DFT results

Sc₆AlSn (P4/mmm, tetragonal) was studied in GGA-PBEsol, where its resistivity at 300 K equals 77.8 μΩ cm.
Within PET-OMat-S (machine-learned potential), BaRh₂Sb₂ (I4/mmm, tetragonal) is found to have a lowest optical phonon at the zone centre (negative if imaginary) of 74.05 cm⁻¹.
Within r2SCAN+rVV10, Au2Br3Cl (Pm) (at 8 GPa) is found to have a density of states within about 0.2 eV of the Fermi level of 0.473 states/eV per atom.
InAl₂GaSb₄ (I4̄, tetragonal) was studied in PET-OMAD-S+D3(BJ) (machine-learned potential), where its bulk modulus equals 53 GPa.
TiZrSnS₆ (Cm, monoclinic) (+1.6% biaxial strain in the (001) plane, other dimensions held) was studied in rVV10 (remark: without LO-TO splitting), where its top optical phonon equals 339 cm⁻¹.
LaYTl₂S₄ (P2/m, monoclinic) (+2.4% biaxial strain in the (001) plane) was studied in GGA-PBEsol, where its energy relative to the unstrained cell equals 7.737 meV/atom and its mean in-plane stress, positive in tension equals 1.905 GPa.
TaSi₂ (Fddd, orthorhombic) (+6.75% shear strain between [100] and [001]) was studied in r²SCAN (remark: without LO-TO splitting), where its top optical phonon equals 458 cm⁻¹.
LaPt3Al2 (P6/mmm) was studied in HSE, where its density of states within about 0.2 eV of the Fermi level equals 0.292 states/eV per atom.
BaBeSnO4 (Cm) was studied in HSE, where its volume equals 16.0 Å³ per atom.
Within GGA-PBEsol, Ti₂ZnN (P6₃/mmc, hexagonal) (-1% biaxial strain in the (0001) plane) (remark: without LO-TO splitting) is found to have a top optical phonon of 644 cm⁻¹.
Within r²SCAN, NbRu₂In (I4/mmm, tetragonal) is found to have a volume of 15.9 Å³ per atom.
Within HSE, PbSe₂ (Pnnm, orthorhombic) is found to have a computed band gap of 0.94 eV.
Within HSE, cubic RbTaO₃ is found to have a computed band gap of 3.35 eV.
Within SevenNet-0 (machine-learned potential), LaLu3O6 (R3) is found to have an energy of formation of -3.63 eV per atom.
Within GGA-PBEsol, PtZn3 (Pmm2) is found to have a density of states within about 0.2 eV of the Fermi level of 0.308 states/eV per atom, a mean Fermi velocity of 8.824 10⁵ m/s, a shear modulus (Hill average) of 51.92 GPa, a Young's modulus (Hill average) of 139.5 GPa, a Drude plasma energy (mean over directions) of 7.235 eV and a resistivity times mean free path, ρλ (mean over directions) of 9.522 10⁻¹⁶ Ω m².
Within GGA-PBEsol, AuLiCu₂ (P4/mmm, tetragonal) is found to have a resistivity at 300 K of 4.0 μΩ cm.
Within GGA-PBEsol, LaInAl₃ (I4mm, tetragonal) is found to have a computed band gap of 0.00 eV.
AgF2 (P21/c) (+0.5% biaxial strain in the (001) plane) was studied in HSE, where its computed band gap equals 0.00 eV. In the lab, unstrained AgF2 (alpha-AgF2, Pbca) shows a band gap of 2.2 eV (ceramic, spectroscopic ellipsometry).
Mg₃Mn₃Se₄Te₂ (P3m1, trigonal) (+1% biaxial strain in the (0001) plane) was studied in PBEsol+DMFT (remark: not the ground state), where its largest lasting moment of a d shell in the paramagnet equals 4.841 μB and its largest instantaneous moment of a d shell equals 4.858 μB.
K₂LiSb (F4̄3m, cubic) was studied in r2SCAN+D3(BJ), where its energy of formation equals -0.56 eV per atom.
Within r²SCAN, YZnNiSn₂ (I4̄m2, tetragonal) (remark: without LO-TO splitting) is found to have a top optical phonon of 210 cm⁻¹.
Within rigid-ion Morse (force field), SrCa₂O₃ (P3̄m1, trigonal) (at 3 GPa) is found to have a volume of 14.3 Å³ per atom.
Within optB86b-vdW, ZrNi₂Si₂ (I4/mmm, tetragonal) (-2.25% biaxial strain in the (110) plane, other dimensions held) is found to have a density of states within about 0.2 eV of the Fermi level of 0.552 states/eV per atom, an energy relative to the unstrained cell of 19.60 meV/atom and a mean in-plane stress, positive in tension of -10.67 GPa.
Within MS1, Sn₃CdSSe₃ (R3m, rhombohedral) (remark: doubtful: it includes the strain energy of another functional's geometry) is found to have an energy of formation of -0.36 eV per atom.